DFT results

With GGA-PBE, we obtain for SnGe (I-4m2) a formation energy from the elements of 0.17 eV atom⁻¹. With MACE-MPA-0 (machine-learned potential), we obtain for B1 chromium(III) nitride (remark: not the ground state) a compression modulus of 145 GPa. Experiment gives it a bulk modulus of 257 GPa (powder, 300 K, synchrotron X-ray diffraction in a large-volume press). Calculations on Sn<sub>5</sub>CdS<sub>6</sub> (Pm) (under biaxial strain of +1.5% in the (010) plane, other dimensions fixed) with DFT-LDA yield an average electron effective mass of 0.32 m₀. With PET-MAD-S 1.6 (machine-learned potential), we obtain for ScGaCaN<sub>2</sub> (R3m) a lowest ω<sub>opt</sub>(Γ) (< 0 if imaginary) of 122.5 cm^-1. Calculations on hafnium(IV) silicate (I-4m2) with GW (G0W0 from PBE) yield a theoretical E<sub>g</sub> of 6.07 eV. Experimentally, HfSiO4 (amorphous) has a band gap of 6.0 eV. Calculations on cubic caesium lead chloride (Pm-3m) with PET-OMAD-S+D3(BJ) (machine-learned potential) yield a V/N of 34.2 Å3/atom. Experiment gives it a volume of 35.22 Å³/atom (diffraction). Calculations on Al<sub>8</sub>NAs<sub>4</sub>Sb<sub>3</sub> (P3m1) with PET-OMat-S (machine-learned potential) yield a lowest ω<sub>opt</sub>(Γ) (< 0 if imaginary) of -145.8 cm^-1. Calculations on Si<sub>4</sub>GeSn<sub>3</sub> (P2) with r2SCAN+rVV10 yield an electronic density of states near the Fermi level (within about 0.2 eV) of 0.016 states/eV per atom. Calculations on MnPt<sub>2</sub>Fe (P4/mmm) with PET-OMat-S (machine-learned potential) (remark: not the ground state) yield a V/N of 12.9 Å3/atom. With Tersoff (force field), we obtain for carbon (P4<sub>3</sub>2<sub>1</sub>2) a shear modulus (VRH average) of 250.1 GPa, a VRH Young's modulus of 570.9 GPa, a ΔE relative to R-3 of 224.1 meV atom⁻¹, a ν<sub>VRH</sub> of 0.141, an empirical Vickers hardness estimate of 37.76 GPa and a longitudinal acoustic velocity (polycrystalline average) of 13.14 km s⁻¹. In experiments on C (diamond, Fd-3m), the shear modulus is 535 GPa (isotropic average), the Poisson's ratio is 0.07 (CVD), the hardness is 8000 kgf/mm² and the longitudinal speed of sound is 18.2 km/s (298 K). In experiments on C (phase not stated), the Young's modulus is 1030 GPa (single crystal, carbon whisker, 2-10 micron, along whisker axis). With PET-OMat-S (machine-learned potential), we obtain for Zr<sub>2</sub>HfCN<sub>2</sub> (Imm2) (+5.4% [001]/[100] shear strain) a strain energy of 20.75 meV atom⁻¹ and a shear stress τ of 10.16 GPa. With GGA-PBE, we obtain for smithsonite (zinc(II) carbonate) (+1.5% (10-10) biaxial strain) a lattice parameter c of 15.47 Å, a ρ of 4.187 g cm⁻³, a mean nearest-neighbour distance of 1.463 Å, a minimum first-shell distance around Zn of 2.125 Å, a longest Zn–neighbour distance in the first coordination sphere of 2.188 Å and an out-of-plane strain ε<sub>⊥</sub> for the (10-10) orientation of -1.125 %. Measurements on unstrained ZnCO3 (calcite type (smithsonite), R-3c) find a = 4.653, c = 15.025 Å (299 K, X-ray diffraction). Measurements on unstrained ZnCO3 (smithsonite, R-3c) find a density of 4.3 g/cm³ (single crystal, specific gravity). With r²SCAN, we obtain for Ga<sub>3</sub>In<sub>2</sub>As<sub>5</sub> (R3m) a theoretical minimum direct band gap of 0.192 eV. Measurements on Ga0.6In0.4As (alloy, F-43m) find a band gap of 0.9 eV (polycrystal, direct, n-type, extrapolated to 0 K, optical absorption). Calculations on Ag<sub>4</sub>SrPSb (R3m) with GGA-PBEsol yield a V/N of 20.8 Å3/atom. Calculations on rock-salt SnS (Fm-3m) with MACE-MPA-0 (machine-learned potential) yield a shear modulus (VRH average) of 21.04 GPa, a VRH Young's modulus of 56.29 GPa, a single-crystal elastic constant C11 of 117.5 GPa, a single-crystal elastic constant C12 of 28.10 GPa, a single-crystal elastic constant C44 of 12.01 GPa and a ν<sub>VRH</sub> of 0.338. Measurements on SnS (Pnma) find a shear modulus of 14.5 GPa (ultrasonic pulse echo), a Young's modulus of 39.6 GPa (ultrasonic pulse echo) and a Poisson's ratio of 0.37 (ultrasonic pulse echo). Calculations on CrNi3Ge2 (Pnma) with GGA-PBE yield a V/N of 12.7 Å3/atom. With PET-OMat-S (machine-learned potential), we obtain for Y<sub>2</sub>MgC<sub>2</sub> (P-6m2) a lowest ω<sub>opt</sub>(Γ) (< 0 if imaginary) of 84.07 cm^-1. With MACE-MPA-0 (machine-learned potential), we obtain for MgAl3 (Cmmm) (+3% biaxial strain in the (001) plane, other dimensions held) (remark: without LO-TO splitting) a highest optical phonon frequency at Γ of 252 cm^-1. With PW91, we obtain for BeLu2P2S (P-6m2) a theoretical minimum direct band gap of 1.409 eV. With GGA-PBEsol, we obtain for Ga<sub>3</sub>Ta<sub>2</sub> (P4/m) a single-crystal elastic constant C33 of 198.9 GPa and a single-crystal elastic constant C44 of 91.82 GPa. Calculations on Ti<sub>4</sub>Zr<sub>3</sub>N<sub>7</sub> (C2/m) (+1.6% [001] uniaxial strain) with optB88-vdW yield an electronic density of states near the Fermi level (within about 0.4 eV) of 0.418 states/eV per atom. Calculations on ZnCaO<sub>2</sub> (R3m) with rigid-ion Morse (force field) (remark: without LO-TO splitting) yield a highest optical phonon frequency at Γ of 633 cm^-1. With DFT-LDA, we obtain for MoTiS<sub>3</sub>Se (P3m1) a formation energy from the elements of -1.14 eV atom⁻¹. Calculations on HfZr (P-6m2) (+3% biaxial strain in the (0001) plane) with GGA-PBEsol (remark: without LO-TO splitting) yield a highest optical phonon frequency at Γ of 144 cm^-1.